First-principles data

According to PBEsol, Li2VSe2 (space group Fmm2, #42) (+2% isotropic strain within the (001) plane) has a mean atomic volume of 21 Å^3/atom.

At the PBE level, Ni4AuCuSn2 (space group R-3m) shows a mean atomic volume of 14 Å^3/atom.

According to PBEsol, TaSiGe (space group F222, #22) has a mean atomic volume of 15 Å^3/atom.

At the PET-OMat-S (machine-learned potential) level, LaYPt4Ga4 (space group P4mm, #99) (-1% isotropic strain within the (001) plane) shows a mean atomic volume of 19 Å^3/atom.

When unstrained ZnS (P63mc) is measured, the volume is 19.81 Å³/atom (diffraction). According to MACE-MPA-0 (machine-learned potential), wurtzite ZnS (space group P63mc, #186) (-2.4% isotropic strain within the (0001) plane) has a mean atomic volume of 20 Å^3/atom.

According to optB88-vdW, ordered Sn0.25Si0.25Ge0.5 (space group Fmm2, #42) has a mean atomic volume of 28 Å^3/atom.

Experimentally, CuInSe2 (I-42d) has a volume of 24.26 Å³/atom (diffraction). At the PBE+D3(BJ) level, chalcopyrite CuInSe2 shows a mean atomic volume of 25 Å^3/atom.

At the PBEsol level, VMoN2 (space group P3m1) (-1.5% biaxial strain in the (0001) plane) shows a mean atomic volume of 9 Å^3/atom.

According to PET-OMat-S (machine-learned potential), ordered Al0.25In0.25Ga0.5P0.75As0.25 (space group Ima2, #46) has a mean atomic volume of 23 Å^3/atom.

At the PBE level, Tb2CoGa12 (space group P4/nbm, #125) shows a mean atomic volume of 19 Å^3/atom.

In the lab, unstrained Hf (P63/mmc) shows a volume of 22.38 Å³/atom (diffraction). According to PET-OMAD-S (machine-learned potential), alpha-Hf (-0.75% isotropic strain within the (10-10) plane) has a mean atomic volume of 22 Å^3/atom.

At the revPBE level, ordered Cd0.5Hg0.5Te (space group P3m1, #156) shows a mean atomic volume of 38 Å^3/atom.